First-principles data

MnP-type nickel monosilicide (space group Pnma), (100) face, slab thickness = 10.4 Å by DFT (PBEsol) => electronic density of states near the Fermi level (within about 0.2 eV) 0.398 states/eV per atom
CoCu (space group P-6m2) by MEAM (force field) => Voigt–Reuss–Hill shear modulus 63.60 GPa, Hill-averaged Young's modulus 172.3 GPa, c11 297.4 GPa, c12 152.4 GPa, c13 146.6 GPa, c33 287.7 GPa
ordered Mg0.5Zn0.5O (space group P-6m2) by MACE-MPA-0 (machine-learned potential) => mean atomic volume 12 A^3/atom
CdMg4ZnO6 (space group P1) by MACE-MPA-0 (machine-learned potential) => heat of formation -2.3 eV atom⁻¹
YInAl2O6 (space group R32) by LAK (remark: doubtful: it includes the strain energy of another functional's geometry) => mixing energy relative to YAlO3 and InAlO3 in the R-3c structure 13.48 meV per atom
CsBaI3 (space group Pnma), (010) face, slab thickness = 5.2 Å by DFT (PBEsol) => ionization energy 6.4 eV
Ba2ZrSnO6 (space group P4/mmm) by HSE06 hybrid DFT => calculated bandgap energy 3.5 eV [lab value: BaZr0.5Sn0.5O3 (alloy, Pm-3m): band gap = 4.2 eV (UV-vis diffuse reflectance at room temperature)]
Ru5Rh2 (space group C2/m) by MACE-MPA-0 (machine-learned potential) => mean atomic volume 14 A^3/atom